Formula; Symmetry; measured; Method; Volume [Å³ per atom]
Ag3Pb3AuSb; Pmm2; -; DFT (r2SCAN); 25
BAlNP; R3m, No. 160; -; PET-MAD-S 1.6 (machine-learned potential); 11
CoNiSi4; P4/mmm, No. 123; -; PET-OMat-S (machine-learned potential); 13
ordered SnPtS2Te0.75Se1.25; Cm, No. 8; -; PBE+D3(BJ); 22
rutile titanium(IV) oxide; -; volume = 10.38 Å³/atom (diffraction); DFT (PBEsol); 10
R8 elemental tin; -; Sn (I41/amd): volume = 27.06 Å³/atom (298 K, diffraction); DFT (PBEsol); 30
MgZnO2; Cmmm; -; DFT (PBE); 13
ordered Si0.5Ge1.5N2O; P1, No. 1; -; MACE-MPA-0+D3(BJ) (machine-learned potential); 13
PbSb2O3S3; Cm; -; DFT (PBEsol); 19
ordered Hf0.5Zr0.5GeO4; I-4, No. 82; -; DFT (PBEsol); 10
BiCu; P63/mmc; -; WC; 21
Hf9Ta3In10; C2/m, No. 12; -; SevenNet-0 (machine-learned potential); 22